Simulation summary

r²SCAN run on Au1 Ga1 Zn1, (10-10)-cut slab, thickness ≈ 12 Å, indices referred to the ordered cell, Cu substituted for the outermost Au finished: DOS near EF (about ±0.2 eV) = 0.362 states/eV per atom
LAK run on Al1 Mo6 Pt1 (space group No. 200), neutral Mo monovacancy, 32 atoms per supercell finished: DOS near EF (about ±0.4 eV) = 0.693 states/eV per atom
PBE run on LiMg2Pt (space group R-3m), neutral Mg-on-Li antisite, under +2% of biaxial strain in the (111) plane, 32-atom cell finished: DOS near EF (about ±0.4 eV) = 0.359 states/eV per atom
LDA run on Ge6 S3 Se5 Sn2 (space group No. 6), 2D sheet, 1-layer finished: conduction band minimum below the vacuum level = 3.8 eV
PBE run on Al1 Ga2 P3 (space group No. 156), substitutional Zn on the Ga site (site 1 of 2), 1-in-8 replacement (remark: doubtful: it includes the strain energy of another functional's geometry) finished: substitutional energy = 1.0 eV
PET-OMat-S (machine-learned potential) run on SnCSi4 (space group P2/c) finished: arithmetic mean of the Voigt and Reuss shear moduli = 55.78 GPa, VRH Young's modulus = 139.7 GPa, max. Γ phonon freq. (computed cell) = 711.9 cm^-1, mixing enthalpy with respect to I41/amd SnSi2 and I41/amd CSi2 = 92.53 meV/atom
r²SCAN run on Ni2 Sc2 Sn1 (space group No. 127), (100) surface, film thickness 3.6 Å finished: DOS near EF (about ±0.2 eV) = 0.711 states/eV per atom
PBE+D3(BJ) run on wurtzite ZnTe (space group No. 186), neutral Zn monovacancy, biaxially strained by +1% in the (0001) plane, supercell of 36 atoms, zinc-rich (remark: doubtful: it includes the strain energy of another functional's geometry) finished: E_f = 2.5 eV
MACE-MPA-0 (machine-learned potential) run on Hg2SSe (space group P3m1), Sb substituting for S (site 1 of 2), 1 in 8 finished: substitutional energy = 0.9 eV
PBE run on Al1 Cu1 Se4 Si1 (space group No. 82), neutral Se-on-Si antisite defect, 35-site supercell, all Δμ = 0 relative to the elemental phases finished: E_f = 2.4 eV
PBE run on Mo (space group Im-3m), (001) surface, 9.5 Å film finished: work function = 3.8 eV; vs measured: work function = 4.4 eV (single crystal, (001) face)
r²SCAN run on alpha-GeSe, 2D sheet, 4-layer slab finished: conduction band minimum below the vacuum level = 3.7 eV; vs measured: GeSe (Pnma): electron affinity = 4.27 eV (ionisation energy less the band gap)
PBEsol run on Ge1 S2 Sc2 Se1 Te1 (space group No. 44) (remark: doubtful: the gap is so narrow that the bands may be inverted) finished: electron effective mass = 0.35 m0
PBEsol run on Hg1 S2 Zn1 (space group No. 156), (11-20) surface, film thickness 3.9 Å finished: conduction band minimum below the vacuum level = 3.9 eV
r²SCAN run on Al1 In3 N4 (space group No. 215) (remark: doubtful: it includes the strain energy of another functional's geometry) finished: mixing enthalpy with respect to F-43m InN and F-43m AlN = 36.05 meV/atom
PBE+D3(BJ) run on WSeS (space group C2/m), sheet, 3 layers finished: IP = 4.9 eV
PBE+D3(BJ) run on SnZnSe2 (space group R3m) finished: volume = 27 Å³/atom
LDA run on Li2 Nb1 O6 Ta1 (space group No. 146), neutral interstitial O, 40-site supercell, all Δμ = 0 relative to the elemental phases (remark: doubtful: it includes the strain energy of another functional's geometry) finished: E_f = 0.8 eV
PBE run on corundum-type Ti2O3 finished: lattice constant a = 5.101 Å, c lattice constant = 14.01 Å, theoretical density = 4.538 g/cc, ⟨dNN⟩ = 2.021 Å, average distance between Ti and its 6 nearest neighbours = 2.049 Å; vs measured: a = 5.158, c = 13.611 Å (corundum, 296 K), density = 4.59 g/cm³ (corundum type, 298 K)
r²SCAN run on Cd1 Hg1 S4 Zn2 (space group No. 8), (010) surface, film thickness 5.9 Å (remark: doubtful: it includes the strain energy of another functional's geometry) finished: surface energy per unit area = 0.4 J/m²
WC run on Co2 Ni1 Si6 (space group No. 164), substitutional Fe on the Co site, 12.5% Fe substitution finished: DOS near EF (about ±0.4 eV) = 0.275 states/eV per atom
PBE run on Cd6 S1 Se5 (space group No. 156), neutral Cd monovacancy (site 5 of 6), 36 atoms per supercell finished: mean outward NN displacement Δr around the defect = -0.123 Å, largest atomic shift in the host crystal = 0.155 Å
PBE run on Al6 Nb1 Ta1 (space group No. 123) finished: lattice constant a = 3.854 Å, c lattice constant = 8.600 Å
LDA run on Nb4C3Si MAX phase finished: DOS near EF (about ±0.4 eV) = 0.406 states/eV per atom
PBEsol run on layered LiMoO2 (space group No. 166), (11-20) surface, film thickness 6.9 Å (remark: doubtful) finished: DOS near EF (about ±0.2 eV) = 0.165 states/eV per atom
PBE+D3(BJ) run on Al1 In1 S3 (space group No. 8) finished: mean interlayer distance = 8.936 Å
HSE06@PBE run on Au1 Li3 S2 (space group No. 72), (010) surface, film thickness 11.2 Å finished: IP = 4.6 eV
PBE+D3(BJ) run on Hf1 S2 Se2 Sn1 (space group No. 6), neutral interstitial Hf, 24-site supercell, all Δμ = 0 relative to the elemental phases finished: E_f = -3.1 eV
PBE run on La1 O3 Y1 (space group No. 156) (remark: doubtful: it includes the strain energy of another functional's geometry) finished: ΔHf = -3.5 eV per atom
SevenNet-l3i5 (machine-learned potential) run on C1 S1 Tl2 V1 (space group No. 187) finished: second-order elastic constant C44 = 21.50 GPa
PBE+D3(BJ) run on Mo1 Re1 S4 (space group No. 6), 2D sheet, 4-layer slab finished: ⟨dNN⟩ = 2.385 Å, thickness excluding van der Waals radii = 21.35 Å, mean interlayer distance = 6.019 Å
PBEsol run on Al4 As1 P3 (space group No. 6), neutral Al monovacancy (site 8 of 8), 32-site supercell, all Δμ = 0 relative to the elemental phases finished: E_f = 4.8 eV